Calculated properties

Compound & Symmetry & System & Functional & Remark & Result & observed \\
\hline
Al$_{5}$N$_{2}$As$_{3}$ & #160 & - & optB88-vdW & - & electronic density of states near the Fermi level (within about 0.2 eV) 0.086 states/eV per atom & - \\
rhombohedral WS$_{2}$ & - & - & r2SCAN+D3(BJ) & without LO-TO splitting & highest phonon wavenumber at q = 0 (without LO–TO splitting) 438 1/cm & WS2 (P63/mmc): highest zone-centre phonon 438 cm⁻¹ (at 300 K, by infrared reflectance, on a pressed pellet) \\
Hf$_{5}$Hg & #123 & - & MS-PBEl & - & electronic density of states near the Fermi level (within about 0.2 eV) 1.147 states/eV per atom & - \\
Cu$_{2}$TiP$_{2}$ & #164 & - & PET-OMAD-S (machine-learned potential) & without LO-TO splitting & highest phonon wavenumber at q = 0 (without LO–TO splitting) 348 1/cm & - \\
ordered Ga$_{0.5}$Al$_{0.5}$P & #115 & -0.5% biaxial strain parallel to (001) & GFN1-xTB (tight binding) & - & mean atomic volume 22 Å³ per atom & - \\
Be$_{2}$SnZn$_{2}$Se$_{5}$ & #44 & - & DFT-PBEsol & - & mean atomic volume 22 Å³ per atom & - \\
Sc$_{6}$CuAuIn$_{4}$ & #139 & +1.5% biaxial strain parallel to (001) & DFT-PBEsol & - & lowest ω$_{opt}$(Γ) (< 0 if imaginary) -29.12 1/cm & - \\
Ag$_{2}$Au$_{3}$Zn & #123 & lattice fixed to that of Ag$_{2}$Pd$_{3}$Zn & DFT-PBEsol & without LO-TO splitting & highest phonon wavenumber at q = 0 (without LO–TO splitting) 220 1/cm & - \\
Ag$_{2}$CdGeS$_{4}$ & #121 & +1% [100] uniaxial strain & DFT-r2SCAN & - & lowest ω$_{opt}$(Γ) (< 0 if imaginary) 34.53 1/cm & - \\
InGa$_{4}$Al$_{3}$Sb$_{8}$ & #160 & - & DFT (LDA) & - & theoretical band gap 0.0 eV & - \\
zinc blende MgTe & - & - & DFT-r2SCAN & - & theoretical minimum direct energy gap 3.102 eV & band gap 3.6 eV \\
KBaV$_{2}$O$_{6}$ & #225 & - & PET-OMat-S (machine-learned potential) & without LO-TO splitting & highest phonon wavenumber at q = 0 (without LO–TO splitting) 480 1/cm & - \\
In$_{2}$Ga$_{3}$Sb$_{3}$As$_{2}$ & #160 & - & DFT-PBEsol & - & second-order elastic constant C$_{44}$ 24.51 GPa; Voigt-Reuss-Hill Poisson ratio ν$_{VRH}$ 0.280; hardness (Vickers, empirical estimate) 4.034 GPa; longitudinal sound velocity v$_{l}$ (polycrystalline) 3.964 km s⁻¹; isotropic aggregate V$_{S}$ 2.191 km s⁻¹; elastic Debye temperature θ$_{D}$ 238.1 K & - \\
TlLiCa$_{3}$O$_{4}$ & #8 & - & DFT-PBEsol & without LO-TO splitting & highest phonon wavenumber at q = 0 (without LO–TO splitting) 535 1/cm & - \\
ZnPbTe$_{2}$ & #115 & - & TM & - & mean atomic volume 36 Å³ per atom & - \\
1T-SnS$_{2}$ & - & -1.5% biaxial strain parallel to (0001) & r2SCAN+rVV10 & - & total energy per atom referenced to zero strain 5.666 meV per atom; average of the two in-plane principal stresses (tension taken as positive) -2.619 GPa & - \\
ordered Sn$_{0.4}$Si$_{0.1}$Ge$_{0.5}$ & #44 & -1% biaxial strain parallel to (010) & DFT (LDA) & - & electronic density of states near the Fermi level (within about 0.2 eV) 0.054 states/eV per atom; total energy per atom referenced to zero strain 2.007 meV per atom; average of the two in-plane principal stresses (tension taken as positive) -1.241 GPa & - \\
CdPSeTe$_{2}$ & #12 & - & HSE06+D3 & - & crystal density 5.400 g/cm^3; mean nearest-neighbor separation 2.420 angstrom; length of lattice vector a 6.760 angstrom; b-axis lattice constant 12.11 angstrom; unit-cell parameter c 7.251 angstrom; β angle of the conventional unit cell 98.17 degrees & - \\
CaLaAu$_{2}$ & #225 & - & WC & - & electronic density of states near the Fermi level (within about 0.2 eV) 0.689 states/eV per atom; Fermi-surface average of v$_{F}$ 5.489 10⁵ m/s & - \\
YRu$_{2}$Ga$_{3}$ & #191 & - & DFT-r2SCAN & - & heat of formation -0.5 eV atom⁻¹ & - \\
Nb2GeC MAX phase & P63/mmc & on the lattice of Nb2AuC & DFT-r2SCAN & - & mean nearest-neighbor separation 2.373 angstrom; average Ge-site bond length (12 nearest neighbors) 3.018 angstrom & - \\
PtPdAgAl & #99 & - & DFT-PBEsol & - & lowest ω$_{opt}$(Γ) (< 0 if imaginary) 86.15 1/cm; 300 K lattice-scattering resistivity in the basal plane 4.315 μΩ·cm; c-axis electron-phonon resistivity at 300 K 3.359 μΩ·cm; λ 0.159; electron mean free path λ (300 K) 30.82 nm & - \\
MgCdZn$_{2}$S$_{4}$ & #156 & - & DFT-PBEsol & - & second-order elastic constant C$_{13}$ 45.58 GPa; second-order elastic constant C$_{33}$ 120.3 GPa; second-order elastic constant C$_{44}$ 19.39 GPa; Voigt-Reuss-Hill Poisson ratio ν$_{VRH}$ 0.343; longitudinal sound velocity v$_{l}$ (polycrystalline) 5.043 km s⁻¹; isotropic aggregate V$_{S}$ 2.463 km s⁻¹ & - \\
MgCdSe2 & P-4m2 & -3.6% biaxial strain in the (001) plane & DFT (LDA) & - & total energy per atom referenced to zero strain 10.36 meV per atom; average of the two in-plane principal stresses (tension taken as positive) -1.771 GPa & - \\
Mg2HgZnTe4 & Pmm2 & +1.6% biaxial strain in the (100) plane & DFT-r2SCAN & - & length of lattice vector a 4.469 angstrom; b-axis lattice constant 9.216 angstrom; unit-cell parameter c 6.497 angstrom; crystal density 5.119 g/cm^3; mean nearest-neighbor separation 2.752 angstrom; shortest center-to-vertex distance in the Mg coordination polyhedron 2.802 angstrom & - \\
Ta$_{3}$NbRh$_{4}$In$_{2}$ & #38 & +1.6% biaxial strain parallel to (010) & DFT-r2SCAN & - & theoretical band gap 0.0 eV & - \\
InSbS$_{3}$ & #36 & -1.2% [010] uniaxial strain & PET-OMat-S+D3(BJ) (machine-learned potential) & - & lowest ω$_{opt}$(Γ) (< 0 if imaginary) 37.43 1/cm & - \\
In$_{4}$N$_{2}$PAs & #82 & - & DFT-HSE06 & - & theoretical band gap 0.4 eV & - \\
Ti$_{6}$PtTe$_{2}$ & #189 & - & PET-OMat-S (machine-learned potential) & without LO-TO splitting & highest phonon wavenumber at q = 0 (without LO–TO splitting) 288 1/cm & - \\
RhNiCu2 & Fm-3m & on the lattice of RhNiZn2 & PBEsol+DMFT & - & largest lasting magnetic moment of any d shell in the paramagnetic regime 0.554 μ_B; largest instantaneous d-shell moment m$_{inst}$ 1.161 μ_B; mass enhancement m*/m 2.050 & - \\
Mg$_{2}$Sc$_{2}$Pd & #139 & - & DFT-r2SCAN & - & length of lattice vector a 3.325 angstrom; unit-cell parameter c 19.18 angstrom; crystal density 3.835 g/cm^3; mean nearest-neighbor separation 2.932 angstrom & - \\
Cu2CdSiSe3Te & Cm & - & DFT-PBEsol & without LO-TO splitting & highest phonon wavenumber at q = 0 (without LO–TO splitting) 389 1/cm & - \\